In₄SbP₃ [P4̄3m, #215]
functional: PET-OMat-S (machine-learned potential)
remark: without LO-TO splitting
top optical phonon: 283 cm-1

TaSi₃Ge₄ [P4̄3m, #215]
functional: DFT (LDA)
remark: without LO-TO splitting
top optical phonon: 363 cm-1

ZnHF [F4̄3m, #216]
functional: DFT-PBEsol
remark: doubtful; without LO-TO splitting
top optical phonon: 703 cm-1

rutile-type RuO₂, at 6 GPa
functional: PET-OMat-S (machine-learned potential)
remark: without LO-TO splitting
top optical phonon: 707 cm-1
measured: RuO2 (rutile, P42/mnm) at ambient pressure: highest zone-centre phonon 715 cm⁻¹ (B2g, highest of Raman-active modes only, Raman scattering)

ZnTe
functional: DFT-PBE
remark: without LO-TO splitting
top optical phonon: 170 cm-1
measured: highest zone-centre phonon 176.8 cm⁻¹ (inelastic neutron scattering at room temperature)

YSi2NbO8 [I-4m2]
functional: DFT-PBE
remark: without LO-TO splitting
top optical phonon: 1023 cm-1

TiCrC₂ [R3̄m, #166]
functional: SevenNet-l3i5 (machine-learned potential)
remark: without LO-TO splitting
top optical phonon: 641 cm-1

1T-NbSe₂, -1.5% biaxial strain in the (0001) plane
functional: r²SCAN+rVV10
remark: without LO-TO splitting
top optical phonon: 317 cm-1